Computed values

SnSe (space group R-3m)
functional: r²SCAN+rVV10
V/N: 28.7 Å³/atom
experiment: SnSe (Fm-3m): volume = 27.27 Å³/atom (diffraction)

nickel oxide (NiO$_{2}$) (space group R$\bar{3}$m)
functional: LDA+U
V/N: 9.5 Å³/atom